DFT results

Formula  Space group  System  Method  Remark  Result  observed
Ba1 O6 Sn1 Sr1 Ti1  Pmmm, orthorhombic  -  WC  -  CBM effective mass 0.39 m_0  -
Fe3 Pd1 Ta2  P6₃/mmc, hexagonal  -  PBE  -  E_f -0.1 eV/atom  -
Al1 La2 O6 Y1  P-6m2, hexagonal  -  optB88-vdW  -  calculated E_g 3.5 eV  -
ZrTi2GeO8  Cm  -  PBE  -  calculated direct gap E_g,dir 2.700 eV  -
Pb5HgS6  P-6m2  -  PET-OMat-S (machine-learned potential)  -  volume per atom 32 Å³ per atom  -
NaBa4Sb3O  I4/mcm  -  r2SCAN  -  hole eff. mass (directional harmonic avg.) 0.730 m_0  -
Tl3ClBr2  P-6m2  +1.2% biaxial strain in the (0001) plane  PBE  -  volume per atom 38 Å³ per atom  -
ordered In₀.₅Ga₀.₅S  I222, orthorhombic  -  SCAN  doubtful: it includes the strain energy of another functional's geometry  E_f -0.6 eV/atom  -
trigonal Te  -  -  LDA  -  volume per atom 31 Å³ per atom  volume 33.94 Å³/atom (diffraction)
ordered Zr₀.₂₅Ti₀.₇₅N  R-3m, rhombohedral  under biaxial strain of +1.6% in the (0001) plane  PBEsol  -  calculated E_g 0.0 eV  -
Cu2 Li1 Na1 Se2  Immm, orthorhombic  -  PBEsol+D3(BJ)  doubtful: it includes the strain energy of another functional's geometry  E_f -0.4 eV/atom  -
Au1 Si3 Sr1  I4mm, tetragonal  under biaxial strain of +1.5% in the (001) plane  PET-OMAD-S (machine-learned potential)  without LO-TO splitting  highest Γ-point phonon frequency 360 1/cm  -